Calculated properties

| Crystal | Symmetry | Case | measured | Theory | Remark | Calculated bandgap [eV] |
|---|---|---|---|---|---|---|
| ScN | F-43m | on the lattice of InN | unstrained ScN (Fm-3m): band gap = 0.9 eV | HSE | - | 3.55 |
| rock-salt cadmium sulfide | Fm3̄m | - | CdS (hexagonal, P63mc): band gap = 2.42 eV | GGA-PBEsol | doubtful: the gap is so narrow that the bands may be crossed or inverted | 0.10 |
| rock-salt GaN | Fm-3m | - | GaN (adamantine): band gap = 3.4 eV (300 K) | GLLB-SC | - | 1.54 |
| In₃CuAu₂ | P3̄m1 | - | - | GGA-PBEsol | - | 0.00 |
| rock-salt calcium sulfide | - | +1.5% biaxial strain in the (001) plane | unstrained CaS (Fm-3m): band gap = 4.5 eV | PBE0 | - | 4.20 |
| AgCrO₂ (silver chromite) | C2/m | -0.75% biaxial strain in the (010) plane | unstrained AgCrO2 (R-3m): band gap = 1.68 eV | DFT-LDA | - | 0.75 |
| GaAlAs₂ | P3m1 | - | - | GGA-PBE | - | 0.75 |
| Al₂GaSb₃ | I4̄m2 | - | - | HSE06@PBE | - | 1.33 |
| Ge₃Si₅ | Amm2 | -1% biaxial strain in the (100) plane | - | HSE06@PBE | - | 0.84 |
| Be₄I₅Br₃ | P1 | -0.5% biaxial strain in the (001) plane | - | HSE06@PBE | - | 5.31 |
| CuI (copper(I) iodide) | - | 2D sheet | - | HSEsol | - | 3.38 |
| SnGe₅ | P2₁ | - | - | PBE0@PBE | doubtful: the step to a band edge, which was taken from another method's bands, may not hold here | 1.22 |
| Cd₂BaP₂ | P3̄m1 | - | band gap = 1.46 eV (powder, photoluminescence) | GGA-PBE | - | 0.68 |
| MoW₂O₉ | Cmmm | -1% biaxial strain in the (001) plane | - | GGA-PBEsol | - | 0.25 |
| V₃TiO₈ | Pmm2 | - | - | r²SCAN | - | 0.00 |
| KSrHfBiO6 | F-43m | +1.5% biaxial strain in the (001) plane | - | GGA-PBEsol | doubtful | 1.45 |